Within MACE-MPA-0+D3(BJ) (machine-learned potential), CaO₈Zn₇ (P3m1) is found to have a bulk modulus of 124 GPa.
hexagonal LiO (P63/mmc) (-1.5% biaxial strain in the (10-10) plane) was studied in DFT-HSE06, where its lattice constant c equals 7.497 Å, its density equals 2.432 g/cm³, its mean distance to the nearest neighbour equals 1.761 Å, its shortest distance from Li to its first shell of neighbours equals 1.941 Å, its longest distance from Li to its first shell of neighbours equals 2.147 Å and its strain normal to the (10-10) plane equals 0.671 %. In experiments on unstrained LiO (P63/mmc), the density is 2.31 g/cm³. In experiments on unstrained LiO (P63/mmc), a = 3.183, c = 7.726 Å (diffraction).
BW₂ (I4/mcm) (ε_[001] = -1.5%, uniaxial) was studied in DFT-r2SCAN, where its mean transverse strain equals 0.492 %.
Within DFT-r2SCAN, Ir₂MnSn₄ (R3̄m) (remark: not the ground state; doubtful: it relaxed to a cell whose proportions differ from the given one's by over 8%) is found to have a formation energy of -0.11 eV per atom.
Fe₈MnPt₃ (P2/m) was studied in DFT-HSE06 (remark: not the ground state; doubtful), where its formation energy equals -0.34 eV per atom.
Ag₂CdSSnTe₃ (Cm) (Cm-ordered, unlike-pair fraction 50%) was studied in MS-B86bl (remark: doubtful: it includes the strain energy of another functional's geometry), where its energy relative to the Cm order with 67% unlike pairs equals 0.825 meV/atom.
AlGaIn₃N₅ (R3m) (using the ScIn₃AlN₅ cell parameters) was studied in DFT-PBEsol, where its elastic constant C44 equals 55.05 GPa, its Poisson's ratio (Hill average) equals 0.280, its longitudinal speed of sound in a polycrystal equals 5.963 km/s, its transverse speed of sound in a polycrystal equals 3.299 km/s and its elastic Debye temperature equals 451.7 K.
Cu₃S₃TaTe (R3m) was studied in M08-HX, where its calculated smallest direct gap equals 5.391 eV.
Within DFT-PBEsol, AlAs₂In₆Sb₅ (Cm) is found to have a volume of 31.5 Å³ per atom.
AlAsS₂ (P2/c) (6 GPa) was studied in WC, where its volume equals 17.9 Å³ per atom.
Within r2SCAN+D3(BJ), N₂O (Pnma) (under +3.38% shear between [001] and [100]) is found to have an electron effective mass of 1.92 electron masses.
rock-salt HgSe (3 GPa) was studied in HSE12s, where its calculated band gap equals 0.00 eV. Experimentally, HgSe (F-43m) at ambient pressure has a band gap of 0.0 eV (zero-gap material).
F₆NaRhSr (P312) was studied in PET-MAD-S 1.6 (machine-learned potential), where its elastic constant C44 equals 36.59 GPa, its Poisson's ratio (Hill average) equals 0.344, its longitudinal speed of sound in a polycrystal equals 4.579 km/s, its transverse speed of sound in a polycrystal equals 2.232 km/s and its elastic Debye temperature equals 302.1 K.
Within DFT-HSE06, Ca₈Ni₃Pt (Pm) (ε_[001] = -1.6%, uniaxial) is found to have a calculated band gap of 0.00 eV.
As₄Zr₃ (I4̄3d) was studied in SevenNet-0 (machine-learned potential), where its volume equals 19.7 Å³ per atom.
NiPdSi (P4/nmm) was studied in DFT-HSE06, where its density of states within about 0.2 eV of the Fermi level equals 0.328 states/eV per atom.